{"compound": "YMn2Ge2C", "space_group": "P4/mmm, #123", "system": "(001)-layered antiferromagnetic order", "method": "r²SCAN", "DOS within ~0.4 eV of E_F [states/eV per atom]": 0.467, "largest on-site spin moment [μB]": 2.627}
{"compound": "SnSSe", "space_group": "C2/m, #12", "method": "r2SCAN+rVV10", "remark": "doubtful", "conduction-band effective mass [m_e]": 0.52}
{"compound": "CsHfF3", "space_group": "Pm-3m, #221", "method": "PBEsol", "DOS within ~0.4 eV of E_F [states/eV per atom]": 0.813, "elastic stiffness constant C11 [GPa]": 129.5, "elastic stiffness constant C12 [GPa]": 42.99, "elastic stiffness constant C44 [GPa]": -14.43}
{"compound": "RbCdSb", "space_group": "P4/nmm, #129", "system": "ε_biax = -1.2% in the (001) plane", "method": "LDA", "lowest zone-centre optic mode frequency (negative when imaginary) [1/cm]": 32.17}
{"compound": "α-cristobalite SiO2", "space_group": "P41212", "method": "non-SCC DFTB (tight binding)", "average volume per atom [Å^3/atom]": 13.5, "measured": "volume = 14.36 Å³/atom (301 K, diffraction)"}
{"compound": "Ga6AlSb7", "space_group": "R3m, #160", "system": "+2.4% strain applied along the [0001] axis", "method": "PBE", "E_strained − E_unstrained [meV per atom]": 4.434, "uniaxial stress σ (positive in tension) [GPa]": 2.026}
{"compound": "YRe2SiC", "space_group": "Cmcm, #63", "system": "+0.5% strain applied along the [001] axis", "method": "r²SCAN", "average volume per atom [Å^3/atom]": 15.6}
{"compound": "rock-salt EuS", "space_group": "Fm-3m, #225", "method": "TPSS", "magnetic moment per atom [μB/atom]": 3.47, "measured": "saturation moment per atom = 3.45 μB"}